DFT results

LaZn2GaGe (P4/nmm), neutral antisite Ge on the Ga sublattice (Ge_Ga), 40 atoms per supercell by r²SCAN+D3(BJ)-ATM+SOC => N(E) within ~0.4 eV of E_F 0.235 states/eV per atom
Hf3Ti3Si4 (Amm2) by HSE06 => N(E) within ~0.4 eV of E_F 0.525 states/eV per atom
Y8C3NSe4 (R-3m) by LDA => N(E) within ~0.4 eV of E_F 0.174 states/eV per atom
WRuCu2Al6 (Amm2), neutral antisite W on the Cu sublattice (W_Cu) (14-fold site), 30 atoms per supercell by v2-sregTM => N(E) within ~0.4 eV of E_F 0.406 states/eV per atom
MoIr2Al8 (Immm), neutral vacant Mo site (Va_Mo), 44 atoms per supercell by PBEsol => N(E) within ~0.4 eV of E_F 0.233 states/eV per atom
ScGeSe (P4/nmm), Y atom occupying a Sc lattice site (Y_Sc), 12.5% Y substitution by HISS (remark: doubtful) => N(E) within ~0.4 eV of E_F 0.206 states/eV per atom
Nb4NiInC2 (P-6m2), neutral interstitial O (O_i), 32 atoms per supercell by OFR2 => N(E) within ~0.4 eV of E_F 0.518 states/eV per atom
UPdSn (P63/mmc) by LDA => N(E) within ~0.4 eV of E_F 1.657 states/eV per atom, near-E_F spin polarization 44.94 %, maximum spin magnetic moment on a single atom 2.026 μB; vs observed: UPdSn (antiferromagnetic phase, P63mc): ordered moment 2 μB (for U)
NbMoSeTe3 (P3m1) by LDA => N(E) within ~0.4 eV of E_F 0.572 states/eV per atom, maximum spin magnetic moment on a single atom 0.000 μB
LaMn4Se8 (R-3m), neutral vacant Se site (Va_Se) (site 1 of 2), 26 atoms per supercell by PBEsol => N(E) within ~0.4 eV of E_F 0.734 states/eV per atom, near-E_F spin polarization -18.34 %, net spin magnetization integrated over the cell 18.24 μB, maximum spin magnetic moment on a single atom 2.486 μB
CaPdAl6 (P4/mmm), Cu substituting for Pd, 1 in 4 by r²SCAN+SOC => N(E) within ~0.4 eV of E_F 0.258 states/eV per atom
TiNbCN (I41md), Ta atom occupying a Nb lattice site (Ta_Nb), 1 out of 8 by HSE06 => N(E) within ~0.4 eV of E_F 0.252 states/eV per atom